First-principles data

At the MACE-MPA-0 (machine-learned potential) level, alpha-SnS in Pnma shows a V/N of 26.1 Å^3/atom. Measurements on it find a volume of 24.54 Å³/atom (diffraction).
At the GGA-PBE level, the (010) face of double perovskite LiLa2RuO6 (5.8 Å slab) (remark: not the ground state) shows a total magnetic moment per atom of 0.30 μB/atom.
At the EAM (force field) level, cubic CoCuAl in F-43m, no. 216 shows a Voigt–Reuss–Hill shear modulus of 4.50 GPa, an isotropic Young's modulus in the Voigt–Reuss–Hill (VRH) scheme of 13.34 GPa, an elastic tensor component C11 of 126.8 GPa, an elastic tensor component C12 of 106.6 GPa, an elastic tensor component C44 of 2.44 GPa and a Poisson's ratio (Voigt–Reuss–Hill average) of 0.480.
According to GGA-PBE, Fe on the Ru site (next to 8 Al and 2 Co) in tetragonal Ru2CoCuAl8 in P4/mmm, no. 123 (1 out of 8) has a N(E) within ~0.4 eV of EF of 0.415 states/eV per atom.
At the r²SCAN level, the neutral Mo vacancy in hexagonal VMoN2 in P63/mmc, no. 194 (32-atom supercell, elemental reference states) shows an E_form of 2.32 eV.
According to GGA-PBEsol, monoclinic ScAlSi2O7 in C2, no. 5 (remark: doubtful) has a directionally averaged hole effective mass (harmonic mean) of 2.759 m_e.
According to revPBE, the (11-20) face of trigonal GaAl2P3 in P3m1, no. 156 (3.9 Å slab) has an IP of 5.70 eV.
At the PET-OMat-S (machine-learned potential) level, the neutral Te vacancy (site 3 of 6) in monoclinic BiSb3Te6 in Cm, no. 8 (30-atom supercell, elemental reference states) (remark: doubtful: it includes the strain energy of another functional's geometry) shows an E_form of 1.34 eV.
According to GGA-PBEsol, the (11-20) surface of L11 NiCu in R-3m (4.9 Å film) (remark: doubtful) has a N(E) within ~0.2 eV of EF of 1.375 states/eV per atom.
According to GGA-PBE, rutile hafnium oxide has a ΔEf of -3.44 eV/atom. In experiments on HfO2 (phase not stated), the formation enthalpy is -273.6 kcal/mol (298.15 K, combustion calorimetry).
At the PET-OMAD-S (machine-learned potential) level, the (11-20) face of gray arsenic (13.3 Å slab) shows a γ_surf of 0.65 J m⁻².
At the GGA-PBEsol level, CoNi3GeSi3 in Pm shows a N(E) within ~0.4 eV of EF of 0.308 states/eV per atom.